Calculated properties

Al8CuAg6Pt [Pmmm] / EAM (force field) (remark: doubtful: it relaxed to a cell whose proportions differ from the given one's by over 8%; without LO-TO splitting) / top zone-centre optical mode 301 cm^-1
NaCl-type tin antimonide / PBE / polycrystalline Poisson's ratio ν (Hill average) 0.273 / longitudinal wave speed cL in a polycrystal 3.582 km/s / aggregate shear-wave velocity VS 2.003 km/s / θD^el 213.2 K [experiment: SnSb (rhombohedral, incommensurately modulated superlattice, R-3m): Debye temperature = 208 K (calorimetric, specific heat)]
InGaSeTe [P-6m2] / PBE+D3(BJ) / compression modulus 28 GPa
TiWO4 [Cmmm] / PBE / V/N 11 Å3/atom
Cd2SeS [P-4m2], under uniaxial strain of +1% in the [100] direction / PBEsol / V/N 27 Å3/atom
HfPbCSe [P3m1] / PET-OMAD-S (machine-learned potential) (remark: doubtful: it includes the strain energy of another functional's geometry) / E_f 0.1 eV atom⁻¹
MnP-type NiSi [Pnma], +2% biaxial strain in the (001) plane, other dimensions held / GFN1-xTB (tight binding) (remark: doubtful: it relaxed to a cell whose proportions differ from the given one's by over 8%) / ΔE vs. the undeformed cell 7.072 meV/atom / mean biaxial stress (tension positive) 3.803 GPa
BaCu2SnSe4 (CBTSe) [Ama2], -1% (001) biaxial strain / HSEsol / calculated direct gap Eg,dir 1.362 eV [experiment: unstrained BaCu2SnSe4 (orthorhombic, Ama2): band gap = 1.72 eV]